Simulation summary

Crystal & Symmetry & System & Functional & Remark & Result & expt. \\
\hline
CaZrSi2 & - & (010) slab, about 8 Å thick (on the ordered crystal's own axes), with La for the outermost Ca & GGA-PBE & - & average nearest-neighbor distance 2.647 Å; distance between the outermost atomic planes 6.822 Å; distance from a substituted site to the nearest host atom in the film 2.979 Å & - \\
rhombohedral Ba3Zr2Nb2O12 & R-3m, #166 & - & GGA-PBEsol & - & formation energy from the elements -3.2 eV atom⁻¹ & - \\
monoclinic MnPSe3 & C2/m, #12 & 2D slab, 1 layer & DFT-LDA & doubtful: it includes the strain energy of another functional's geometry & formation energy from the elements -0.2 eV atom⁻¹ & - \\
trigonal SnSi5C6 & P3m1, #156 & P on the Si site (site 1 of 5), 1 in 15 & revPBE+D3(BJ) & doubtful: it includes the strain energy of another functional's geometry & substitution energy 1.8 eV & - \\
TaNbN2 & P321 & - & SCAN & doubtful & electronic DOS in a window of about ±0.4 eV centered on the Fermi energy 0.120 states/eV per atom & - \\
orthorhombic LiSi2N3(110) slab & Cmc21, #36 & 9.1 Å film & PBE+D3(BJ) & - & calculated VBM–CBM gap 3.8 eV & bulk LiSi2N3 (Cmc21): band gap 6.4 eV (powder) \\
L11 NiCu(11-20) slab & R-3m, #166 & 7.4 Å film & GGA-PBEsol & - & net spin moment 0.2 μ_B/atom & - \\
zincblende CdSe & - & In on the Cd site, 1 in 16 & GGA-PBE & - & cell length a 6.224 Å; mean distance between the dopant and its 4 nearest neighbours 2.746 Å; per-atom volume change ΔV/V_0 1.116 % & - \\
SnPtS3Se & Pm & sheet, 2 layers & HSE06@PBE & doubtful & ionization potential 6.7 eV & - \\
monoclinic ordered Zr0.5Ti0.5Se2 & P2/m, #10 & neutral Zr-on-Ti antisite defect, 24-atom cell, from the pure elements & PBE+D3(BJ) & - & formation energy E_f -0.7 eV & - \\
In2CS & P3m1 & (11-20) surface, 7.6 Å film & GGA-PBEsol & - & EA 4.5 eV & - \\
NbWSe4 & Cm & sheet, 1 layer & r2SCAN+SOC & - & electronic DOS in a window of about ±0.2 eV centered on the Fermi energy 0.521 states/eV per atom & - \\
trigonal Hf2NbZr3C3N3 & P31m, #157 & - & r²SCAN & doubtful: it includes the strain energy of another functional's geometry & formation energy from the elements -1.3 eV atom⁻¹ & - \\
rhombohedral AuGaTe2(11-20) slab & R3m, #160 & 9.1 Å film & GGA-PBE & - & surface energy 0.1 J/m2 & - \\
skutterudite CoSb3 & - & neutral Sb monovacancy, 32-atom cell, Sb-rich & GGA-PBEsol & doubtful & formation energy E_f 3.2 eV & - \\
monoclinic Tl4O3 & P21/m, #11 & 2D slab, 1 layer & rev-vdW-DF2 & - & electron effective mass 0.30 mₑ & - \\